1. Ca2BiF in P2_1/c: SevenNet-l3i5 (machine-learned potential) atomic volume 27.6 Å³/atom
2. Zr3TiTa2Ge4 in Amm2: PET-OMat-S (machine-learned potential) atomic volume 18.0 Å³/atom
3. Ga4TeSeS2 in Pm: r2SCAN+D3(BJ)-ATM atomic volume 25.0 Å³/atom
4. Au7CdInGa2 in C2: PBEsol atomic volume 18.7 Å³/atom
5. Ge2S2SeTe in Pm: rev-vdW-DF2 atomic volume 22.9 Å³/atom
6. Ag6Au in Fmmm: r²SCAN atomic volume 17.3 Å³/atom
7. SrRh2O6 in P-31m: MACE-MPA-0 (machine-learned potential) atomic volume 14.4 Å³/atom
8. Pb3Sn3Te5Se in C2/m: MACE-MPA-0 (machine-learned potential) atomic volume 33.2 Å³/atom
9. TiRh2Fe in C2/m: PET-OMat-S (machine-learned potential) atomic volume 13.8 Å³/atom
10. Cu2GeTe3 in Cmc2_1: MACE-MPA-0 (machine-learned potential) atomic volume 27.8 Å³/atom
11. In3GaAsPSb2 in Amm2: GAM atomic volume 31.8 Å³/atom
12. Ba2CaB2Se5S in P1: r²SCAN atomic volume 27.1 Å³/atom
13. MgHg2Te3 in Cc: PET-OMat-S+D3(BJ) (machine-learned potential) atomic volume 34.4 Å³/atom
14. CaMg3CuSe5 in Imm2: PBEsol atomic volume 20.5 Å³/atom
15. HfCoNi3Ga3 in I2_12_12_1: PBEsol atomic volume 12.6 Å³/atom
16. Pd4Cu3In2 in C2/m: r²SCAN atomic volume 14.9 Å³/atom
17. AgCuAl2Se4 in Amm2: HSE06 atomic volume 23.3 Å³/atom
18. Cs3Rb2I5 in C2/m: PBEsol atomic volume 52.8 Å³/atom
19. 12H-CdI2 in P-3m1: HSE06+D3 atomic volume 37.2 Å³/atom; vs experimental value: CdI2 (P3m1): volume = 35.47 Å³/atom (diffraction)
20. Pb3ZnSTe3 in Amm2: r²SCAN atomic volume 32.5 Å³/atom
21. CaMg5Se6 in P31m: HSE06 atomic volume 27.6 Å³/atom
22. CdSeO4 in Pmn2_1: MACE-MPA-0+D3(BJ) (machine-learned potential) atomic volume 13.7 Å³/atom
23. perovskite RbCaH3: vdW-DF atomic volume 19.3 Å³/atom; vs experimental value: volume = 18.80 Å³/atom (diffraction)
24. tetragonal Na3SbS4: HSE06 atomic volume 23.7 Å³/atom; vs experimental value: volume = 23.39 Å³/atom (diffraction)
25. SrInN in P4/nmm: r2SCAN+D3(BJ)-ATM atomic volume 20.6 Å³/atom
26. Li2GeS3 in Imm2: r²SCAN atomic volume 20.1 Å³/atom
27. HfZrNi12Sb2 in I4/mmm: SevenNet-l3i5 (machine-learned potential) atomic volume 12.9 Å³/atom
28. Hf3ZrN4O2 in Amm2: HSE06 atomic volume 17.2 Å³/atom
29. SrYAu2Zn2 in C2/m: PBEsol atomic volume 22.2 Å³/atom
30. RbNaTlBi in R3m: r²SCAN atomic volume 39.0 Å³/atom
31. Ba2MnN4 in Fmmm: r²SCAN atomic volume 15.6 Å³/atom
32. Ra2YMoO6 in Fm-3m: PBEsol atomic volume 14.9 Å³/atom